Computed values

elpasolite Rb2NaAlF6 in Fm-3m, As substituting for Al, 1 in 4 | HSE (remark: doubtful: it includes the strain energy of another functional's geometry) | substitution energy 7.5 eV
In2CS in P-4m2, tetragonal | DFT-LDA | bulk modulus 89 GPa
CuPt2Hf in I4/mmm, tetragonal | PET-MAD-S 1.6 (machine-learned potential) | bulk modulus 180 GPa
TiW3 in Immm, (010) surface, 6.6 Å film | HSEsol (remark: doubtful: it includes the strain energy of another functional's geometry) | surface energy 3.6 J/m2
Ga4RhSc5 in P4/mmm, tetragonal | WC (remark: doubtful: it includes the strain energy of another functional's geometry) | energy of formation -0.7 eV/atom
orthorhombic Sb2Se3 in Pnma | PBEsol+D3 (remark: doubtful: it includes the strain energy of another functional's geometry) | energy of formation -0.2 eV/atom; vs experimental value: formation enthalpy = -0.2651 eV/atom (powder, 298.15 K, direct-synthesis block calorimetry)
LaMgNO in Pca21, orthorhombic, point defect Sb_Mg, 1 out of 8 | r2SCAN+D3(BJ) | computed widest gap near the Fermi level 1.264 eV | computed gap between filled and empty levels 0.302 eV
ZnBaCl4 in Pbcn, orthorhombic | HSE12 | computed smallest direct gap 6.593 eV
VTi4Ge3(101) surface in I4/mcm, tetragonal, thickness t = 11.1 Å | r²SCAN | density of states within about 0.2 eV of the Fermi level 0.885 states/eV per atom
MgSc2B6 in P6/mmm | PET-OMat-S (machine-learned potential) | shear modulus (Hill average) 173.0 GPa | Young's modulus (Hill average) 388.7 GPa | elastic constant C11 465.6 GPa | elastic constant C12 49.57 GPa | elastic constant C13 44.71 GPa | elastic constant C33 352.7 GPa
NiFe2Mn(11-20) surface in P3m1, trigonal, thickness t = 7.3 Å | DFT-LDA | density of states within about 0.2 eV of the Fermi level 1.082 states/eV per atom | spin polarisation near the Fermi level -61.79 % | largest spin moment on one atom 4.185 μB
MoV(100) surface in P4/nmm, tetragonal, thickness t = 12.2 Å | HSE | work function 3.9 eV
enargite-type Cu3SbS4, point defect I_S (site 3 of 3), 1 out of 16 | GGA-PBEsol | density of states within about 0.4 eV of the Fermi level 0.395 states/eV per atom
AuCu in Pmma, Pd substituting for Au, 1 in 16 | PET-OMat-S (machine-learned potential) | substitution energy -0.2 eV
CoHfSi in Pnma, orthorhombic, point defect Si_Hf^{×}, 24-site supercell | GGA-PBEsol | density of states within about 0.4 eV of the Fermi level 0.677 states/eV per atom
CaSiO3 in Cmcm, orthorhombic | GGA-PBEsol | elastic Debye temperature 917.8 K; vs experimental value: CaSiO3 (wollastonite, P-1): Debye temperature = 594 K (from elastic constants)
La4Se3S5 in P1, triclinic | MACE-MPA-0 (machine-learned potential) | volume 24 Å³/atom
ZnN6 in C2, Bi substituting for Zn, 1 in 6 | RS-DDH | computed gap between filled and empty levels 3.122 eV | net spin moment of the cell 1 μB | largest spin moment on one atom 0.234 μB
K2HgGeI6 in R3, Cl substituting for I (next to 1 Ge), 1 in 24 | GGA-PBEsol (remark: doubtful: it relaxed to a cell whose proportions differ from the given one's by over 8%) | substitution energy -0.6 eV
Cu2Pd5Sb(100) surface in I4/mmm, tetragonal, thickness t = 8.1 Å | SevenNet-0 (machine-learned potential) | surface energy 1.1 J/m2
MgCoGe in P4/nmm, (100) surface, 17.3 Å film | HSE | density of states within about 0.2 eV of the Fermi level 0.417 states/eV per atom
TiSe(110) surface in Pnma, orthorhombic, thickness t = 4.5 Å | r2SCAN+SOC | work function 4.0 eV
In8P5As3 in Cm, monoclinic | DFT-LDA (remark: doubtful: it includes the strain energy of another functional's geometry) | energy of formation -0.2 eV/atom
IrO2 in Pa-3, F substituting for O, 12.5% F | MS2 | density of states within about 0.4 eV of the Fermi level 0.572 states/eV per atom
CuRuNb(110) surface in I4mm, tetragonal, thickness t = 11.4 Å | GGA-PBEsol | work function 4.7 eV
InAgSe2 in R-3m, rhombohedral, point defect Al_In, 1 out of 7 | DFT-LDA | computed gap between filled and empty levels 0.000 eV
SmOBr in P4/nmm | HSE03 (remark: doubtful) | computed band gap 3.0 eV
TlBC4N4 in C2/c, monoclinic, point defect Ge_C, 1 out of 16 | DD-RSH-CAM | computed widest gap near the Fermi level 5.548 eV | computed gap between filled and empty levels 5.548 eV
Al2Pd9Ti in P4/mmm, tetragonal | r2SCAN+SOC | density of states within about 0.4 eV of the Fermi level 0.589 states/eV per atom
NiMo9Si6 in C2, monoclinic, point defect V_Si^{×} (next to 8 Mo and 2 Si), 32-site supercell | r²SCAN | mean outward shift of the defect site's first shell of neighbours -0.035 Å | largest shift of a host atom 0.095 Å
Sc4In3AlN8 in Pm, neutral Al-on-In antisite (site 1 of 3), 32-atom cell | optPBE-vdW | computed widest gap near the Fermi level 1.178 eV | computed gap between filled and empty levels 1.178 eV
Ni2TiHf, (11-20) slab, ~8 Å thick, indexed on the ordered crystal's axes | HSE | density of states within about 0.2 eV of the Fermi level 0.468 states/eV per atom